CsSrCl3 (space group P1) was studied in DFT (PBE), where its cell volume per atom equals 37.3 Å³ per atom. orthorhombic perovskite SrZrO3 (space group Pnma, No. 62) was studied in rigid-ion Morse (force field), where its cell volume per atom equals 14.0 Å³ per atom. In experiments on SrZrO3 (Pnma), the volume is 13.79 Å³/atom (diffraction). Au4AsP5 (space group Cm) was studied in PET-OMat-S (machine-learned potential), where its cell volume per atom equals 19.9 Å³ per atom. Nb3B2 (space group P4/mbm, No. 127) was studied in PET-OMat-S (machine-learned potential), where its cell volume per atom equals 12.9 Å³ per atom. Ca2TiSnO6 (space group R3, No. 146) was studied in r2SCAN+rVV10, where its cell volume per atom equals 12.7 Å³ per atom. Co3Cu (space group C2/m) was studied in EAM (force field), where its cell volume per atom equals 11.3 Å³ per atom. Within DFT (PBEsol), Ag2PdH4 (space group I4/mmm, No. 139) is found to have a cell volume per atom of 10.3 Å³ per atom. Within r2SCAN+rVV10, PbSnSSe (space group Cm, No. 8) is found to have a cell volume per atom of 26.5 Å³ per atom. beta-MoO3 was studied in PBE+rVV10L+U, where its cell volume per atom equals 13.3 Å³ per atom. When MoO3 (Pnma) is measured, the volume is 12.69 Å³/atom (diffraction). Within DFT (PBEsol), SiSbAsO7 (space group P63, No. 173) is found to have a cell volume per atom of 14.1 Å³ per atom. RuNi (space group R-3m, No. 166) was studied in DFT (r2SCAN), where its cell volume per atom equals 12.2 Å³ per atom. Within SevenNet-l3i5 (machine-learned potential), monoclinic CoGe (space group C2/m, No. 12) is found to have a cell volume per atom of 13.4 Å³ per atom. Within DFT (LDA), ScAlN2 (space group P4/mmm) is found to have a cell volume per atom of 9.7 Å³ per atom. Within DFT (PBE), MgZn2Si3N6 (space group P31m, No. 157) is found to have a cell volume per atom of 10.8 Å³ per atom. Within MACE-MPA-0 (machine-learned potential), R8 Ge is found to have a cell volume per atom of 21.6 Å³ per atom. When Ge (Fd-3m) is measured, the volume is 22.63 Å³/atom (diffraction). PbSiGe2 (space group R3m) was studied in DFT (PBEsol), where its cell volume per atom equals 26.0 Å³ per atom. TiTaCN (space group R3m, No. 160) was studied in PET-MAD-S 1.6 (machine-learned potential), where its cell volume per atom equals 10.5 Å³ per atom. CsKSiF6 (space group F-43m, No. 216) was studied in LAK, where its cell volume per atom equals 17.1 Å³ per atom. Within MACE-MPA-0 (machine-learned potential), Ti3GeO8 (space group P3m1, No. 156) is found to have a cell volume per atom of 23.9 Å³ per atom. ordered Ga0.5Al0.5Sb (space group Cm, No. 8) was studied in DFT (PBEsol), where its cell volume per atom equals 29.0 Å³ per atom. Mg2SiGeO6 (space group Cm) was studied in rigid-ion Morse (force field), where its cell volume per atom equals 10.7 Å³ per atom. BiSbS2I2 (space group Pmc21, No. 26) was studied in PBE+D3(BJ), where its cell volume per atom equals 29.3 Å³ per atom. Cs2CrFeCl6 (space group C2/m, No. 12) was studied in SevenNet-l3i5 (machine-learned potential), where its cell volume per atom equals 28.3 Å³ per atom. Within SevenNet-0 (machine-learned potential), SnGeSi4O12 (space group C2, No. 5) is found to have a cell volume per atom of 14.3 Å³ per atom.